InGa4Al (C2/m), (110) surface, 11.8 Å film; hybrid DFT (HSE06); calculated band gap 0.0 eV
Ta2Se (tantalum selenide) (P4/nmm), Ru_Ta defect (13-fold site), 1/16 substitution; rMS-RPBEl (remark: doubtful: it includes the strain energy of another functional's geometry); substitution energy 0.4 eV
BiSb3Se4Te2 (Cm); r2SCAN+D3(BJ); electron effective mass 0.13 m_e
germanium(IV) sulfide (I-42d); evGW0@r2SCAN; calculated widest gap near the Fermi level 4.299 eV; calculated gap between filled and empty levels 4.299 eV [lab value: GeS2 (phase not stated): band gap = 3.4 eV]
Nb4CrN5 (niobium chromium nitride) (I4/m); HSE12s; calculated band gap 0.0 eV
Co8LiZn3Ge4 (I4/mmm); PET-OMat-S (machine-learned potential); shear modulus (Hill average) 65.08 GPa; Young's modulus (Hill average) 170.4 GPa; highest zone-centre vibration of the computed cell 433.7 cm⁻¹; energy of mixing from Co2ZnGe and Co2LiGe in the P4/mmm structure -26.73 meV/atom; Poisson's ratio (Hill average) 0.309; longitudinal speed of sound in a polycrystal 5.282 km/s
Mg2AgGaSeS3 (Cm); TASK; median energy of the optical transitions 8.168 eV
titania-II, Sb_Ti defect, 1/16 substitution; hybrid DFT (HSE06); calculated widest gap near the Fermi level 3.853 eV; calculated gap between filled and empty levels 0.000 eV [lab value: TiO2 (Pbcn): band gap = 3.18 eV (powder, nanostructure, valence-loss EELS and UV-VIS diffuse reflectance)]